zirconium cobalt silicide Zr2CoSi2 (space group C2/m, monoclinic), uniaxial [001] strain of +0.75% by PBEsol -> volume per atom 15.7 Å³ per atom
DyCuOSe (space group P4/nmm, tetragonal) by PBEsol -> volume per atom 15.9 Å³ per atom
CoPdAu2In (space group P3m1) by PBEsol -> volume per atom 17.5 Å³ per atom
Sr2Ca4SeTe5 (space group C2/m), +2% uniaxial strain along [010] by r2SCAN -> volume per atom 33.5 Å³ per atom
lead zirconium titanium oxide Pb3ZrTi2O9 (space group Cmmm, orthorhombic), under 6 GPa by PBEsol -> volume per atom 12.4 Å³ per atom
LaNi intermetallic (space group Cmcm, orthorhombic) by MACE-MPA-0 (machine-learned potential) -> volume per atom 23.1 Å³ per atom
silver calcium chloride Ag2CaCl4 (space group C2/m, monoclinic) by PET-OMAD-S (machine-learned potential) -> volume per atom 25.0 Å³ per atom
MoSbF6 (space group P3) by PET-OMat-S (machine-learned potential) (remark: not the ground state) -> volume per atom 18.5 Å³ per atom
Mg2ZnAl intermetallic (space group P2_1/m, monoclinic), P21/m chemical order, 0% hetero-pairs by MACE-MPA-0 (machine-learned potential) -> volume per atom 19.1 Å³ per atom
Ag2InSbSe4 (space group Aem2, orthorhombic) by HSE06 -> volume per atom 28.9 Å³ per atom
Co4Pd5PtNi2 intermetallic (space group P1, triclinic), P1 chemical order, 35% hetero-pairs by PBEsol -> volume per atom 12.8 Å³ per atom
V3Ta5 (space group P4/mmm) by r2SCAN -> volume per atom 16.4 Å³ per atom
tantalum germanide Ta7Ge (space group Pm-3, cubic) by r2SCAN -> volume per atom 17.8 Å³ per atom
V6MnCo intermetallic (space group Cmmm, orthorhombic) by PET-OMat-S (machine-learned potential) -> volume per atom 12.5 Å³ per atom
W4IrPt3 (space group Fmm2), +0.8% uniaxial strain along [010] by r2SCAN -> volume per atom 15.3 Å³ per atom
ε-dititanium nitride, (100) in-plane biaxial strain of +2.4% by HSE06 -> volume per atom 12.4 Å³ per atom [expt.: unstrained Ti2N (P42/mnm): volume 12.37 Å³/atom (diffraction)]